Task: estimate the r2SCAN+D3(BJ) result for rhombohedral zirconium telluride (ZrTe<sub>2</sub>) (#166).
Answer: V/N 32.0 Å³/atom

Task: estimate the HSE06 result for rhombohedral barium palladium gallium arsenide (Ba<sub>2</sub>Pd<sub>6</sub>GaAs) (#166).
Answer: elastic stiffness c44 17.90 GPa, ν<sub>H</sub> 0.375, speed of sound (longitudinal, polycrystalline) 3.728 km s⁻¹, isotropic aggregate V<sub>S</sub> 1.669 km s⁻¹ and θ<sub>D</sub> from the mean sound velocity 199.7 K

Task: estimate the PBEsol result for trigonal barium aluminum vanadium oxide (BaAl<sub>2</sub>V<sub>2</sub>O<sub>8</sub>) (#147).
Answer: net magnetic moment μ 0.15 μB per atom

Q: What does rVV10 give for α-CF<sub>4</sub> (#15) (under 4 GPa pressure) (remark: doubtful)?
A: The harmonic average of the effective mass of holes over crystal directions is 5.916 mₑ.

Q: What does SOGGA11 give for tetragonal chromium phosphide (CrP) (#109) (constrained to the VP lattice) (remark: doubtful)?
A: The spin polarisation in the vicinity of the Fermi level is 11.04 %.

Task: estimate the r2SCAN result for trigonal zirconium cobalt antimonide (ZrCo<sub>2</sub>Sb<sub>2</sub>) (#164).
Answer: density of states within about 0.2 eV of the Fermi energy 0.710 states/eV per atom

Task: estimate the r2SCAN result for stannite-type CuMn2InSe4 (I-42m) (+0.5% uniaxial strain along [110]).
Answer: effective mass of electrons 0.23 mₑ

Q: What does MACE-MPA-0 (machine-learned potential) give for KLaIn2Cl6 (R3) (remark: without LO-TO splitting)?
A: The highest phonon wavenumber at q = 0 (without LO–TO splitting) is 229 cm^-1.

Task: estimate the PBEsol result for monoclinic tantalum tin oxide (Ta<sub>2</sub>SnO<sub>6</sub>) (#12) (under biaxial strain of -2.4% in the (001) plane, other dimensions fixed).
Answer: effective mass of electrons 0.87 mₑ

Q: What does LAK give for tetragonal intermetallic Mg<sub>6</sub>SnAl (#123)?
A: The density of states within about 0.2 eV of the Fermi energy is 0.396 states/eV per atom.

Task: estimate the evGW0@r2SCAN result for monoclinic Cs<sub>2</sub>KHS<sub>2</sub>O<sub>8</sub> (#12) (constrained to the Cs<sub>2</sub>KHSe<sub>2</sub>O<sub>8</sub> lattice).
Answer: calculated direct band gap 8.320 eV

Q: What does LAK give for Zr6FeGaSn (P-6) (-3% biaxial strain in the (0001) plane)?
A: The density of states within about 0.2 eV of the Fermi energy is 1.202 states/eV per atom.

Task: estimate the r2SCAN result for tetragonal Sc<sub>2</sub>VPO<sub>8</sub> (#119) (under 1.5 GPa pressure).
Answer: harmonic average of the effective mass of holes over crystal directions 5.184 mₑ

Task: estimate the PBEsol result for orthorhombic intermetallic ScAgZn<sub>6</sub> (#65) (P4/mmm ordered phase).
Answer: density of states within about 0.4 eV of the Fermi energy 0.306 states/eV per atom

Task: estimate the HSE06 result for monoclinic lead zirconium oxide (Pb<sub>2</sub>Zr<sub>3</sub>O<sub>8</sub>) (#12).
Answer: V/N 16.3 Å³/atom

Task: estimate the PBEsol result for tetragonal intermetallic Ni<sub>3</sub>Fe (#139).
Answer: net magnetic moment μ 1.13 μB per atom
In the lab, Fe0.25Ni0.75 (Pm-3m) shows a saturation moment per atom of 1.22 μB (single crystal, 300 K, atomically ordered, volume magnetization).

Q: What does HSE06 give for trigonal calcium potassium selenide (CaK<sub>2</sub>Se<sub>2</sub>) (#164) (under biaxial strain of +1.6% in the (10-10) plane, other dimensions fixed)?
A: The effective mass of electrons is 0.27 mₑ.

Q: What does SevenNet-0 (machine-learned potential) give for L10 PtFe (remark: not the ground state)?
A: The V/N is 14.1 Å³/atom.
Experimentally, PtFe (P4/mmm) has a volume of 13.80 Å³/atom (diffraction).

Q: What does r2SCAN give for Cr3Si-type Nb<sub>3</sub>Rh?
A: The density of states within about 0.2 eV of the Fermi energy is 0.657 states/eV per atom, the VRH shear modulus G is 93.66 GPa, the Young's modulus (Voigt–Reuss–Hill average) is 245.3 GPa, the elastic stiffness c11 is 400.6 GPa, the elastic stiffness c12 is 121.5 GPa and the elastic stiffness c44 is 71.35 GPa.

Q: What does PBEsol give for Ba2Mg4CoPt (Pm)?
A: The V/N is 25.1 Å³/atom.

Q: What does GW (G0W0@PBE) give for monoclinic C<sub>14</sub>H<sub>8</sub>Se<sub>2</sub> (#14)?
A: The calculated direct band gap is 4.194 eV.

Q: What does MACE-MPA-0 (machine-learned potential) give for Nb2TiWC4 (P3m1)?
A: The V/N is 12.7 Å³/atom.

Q: What does r2SCAN give for ramsdellite TiO<sub>2</sub>?
A: The calculated direct band gap is 3.079 eV.
In the lab, TiO2 (anatase, I41/amd) shows a smallest direct gap of 3.5 eV.

Q: What does PET-OMat-S (machine-learned potential) give for tetragonal ordered In<sub>0.5</sub>Ga<sub>0.5</sub>Se (#123)?
A: The lowest Γ-point phonon frequency excluding acoustic modes (imaginary reported as negative) is 44.42 cm^-1.

Task: estimate the SCAN+rVV10 result for orthorhombic C<sub>4</sub>H<sub>10</sub>N<sub>2</sub>O<sub>4</sub> (#19) (under 8 GPa pressure).
Answer: calculated direct band gap 5.405 eV
In the lab, C4H10N2O4 (P212121) at ambient pressure shows an optical gap of 5.1 eV (single crystal, UV-vis absorbance and diffuse reflectance edge).

Q: What does PBEsol give for tetragonal Ca<sub>2</sub>Cu<sub>2</sub>ZnO<sub>2</sub>S<sub>2</sub> (#139) ((100)-plane biaxial strain: -3%)?
A: The effective mass of electrons is 0.24 mₑ.

Task: estimate the PBEsol result for orthorhombic GeCSi<sub>6</sub> (#35).
Answer: density of states within about 0.2 eV of the Fermi energy 0.069 states/eV per atom

Task: estimate the PBEsol result for monoclinic intermetallic TaW<sub>2</sub>Ti<sub>4</sub>V<sub>2</sub> (#12).
Answer: θ<sub>D</sub> from the mean sound velocity 329.9 K

Q: What does LDA give for tetragonal intermetallic CoPt<sub>3</sub>Al<sub>12</sub> (#123) ((001)-plane biaxial strain: -2.25%)?
A: The calculated E<sub>g</sub> is 0.00 eV.

Task: estimate the SCAN+rVV10 result for trigonal In<sub>2</sub>GeCl<sub>6</sub> (#164).
Answer: enthalpy of formation -1.01 eV atom⁻¹

Task: estimate the WC result for monoclinic Ag<sub>2</sub>GeS<sub>3</sub> (#9).
Answer: effective mass of electrons 0.09 mₑ

Q: What does HSE06 give for monoclinic intermetallic HfPdAu<sub>6</sub> (#5) (remark: doubtful: it includes the strain energy of another functional's geometry)?
A: The enthalpy of formation is -0.28 eV atom⁻¹.